Compound, Symmetry, Functional, B0 [GPa], experiment
Rh4Sn3As, "Pm, #6", r²SCAN, 140, -
ScMn2Al5, "I4/mmm, #139", r²SCAN, 85, -
CdNi2F6, "P-31m, #162", r²SCAN+U, 98, -
K2PdBi2, "Cmcm, #63", r²SCAN+rVV10, 20, -
ScCrCl6, "P-31c, #163", r²SCAN+U+rVV10, 19, -
GeS, "Cmc2_1, #36", r²SCAN+rVV10, 28, "GeS (alpha-SnS type, Pnma): bulk modulus = 40.7 GPa"
Cu2ZnSiTe2S2, "Fmm2, #42", r²SCAN, 67, -
PbS3, "P2_1/m, #11", r²SCAN+rVV10, 21, -
Cu2CdSiTeSe3, "Cm, #8", r²SCAN, 63, -
Th3In, "Pm-3m, #221", r²SCAN, 66, -
La3CuGeSe7, "P6_3, #173", r²SCAN+rVV10, 58, -
YbBr2, "Pnnm, #58", r²SCAN, 23, -
SrTiSi2O7, "Cmcm, #63", r²SCAN, 105, -
α-Sr2Cu(BO3)2, -, r²SCAN+U, 86, -
Zr3TcPd2, "P4/mmm, #123", r²SCAN, 155, -
Ba5YO6, "C2/m, #12", r²SCAN+rVV10, 86, -
monteponite (CdO), -, r²SCAN, 149, "bulk modulus = 150 GPa (powder, high-pressure X-ray diffraction)"
Fe5B2, "Cmmm, #65", r²SCAN, 208, -
Hf4AlSi, "I422, #97", r²SCAN+rVV10, 134, -
beta-Sn, "I4_1/amd, #141", r²SCAN, 54, "bulk modulus = 58 GPa (polycrystal, 293 K)"
V3Si2O8, "P2_1/c, #14", r²SCAN+U+rVV10, 137, -
ZrMn2, P63/mmc, r²SCAN, 85, "bulk modulus = 150 GPa (powder, high-pressure X-ray diffraction)"
K2SnBi, "P2_1/m, #11", r²SCAN, 17, -
Ca2HgZnS4, "I-42m, #121", r²SCAN+rVV10, 54, -
CoB, Pnma, r²SCAN, 326, -
Sr4RhPt, C2/c, r²SCAN, 31, -
Mo3Fe3C, Fd-3m, r²SCAN, 229, -
ZrAl2Ge, "I4/mmm, #139", r²SCAN+rVV10, 116, -
RbLaF4, Pnma, r²SCAN, 59, -
TmRh6Si4, "P-6m2, #187", r²SCAN, 223, -
Ag2GeTeS2, Imm2, r²SCAN, 52, -
orthorhombic Ba2SiO4, "Pnma, #62", r²SCAN, 80, -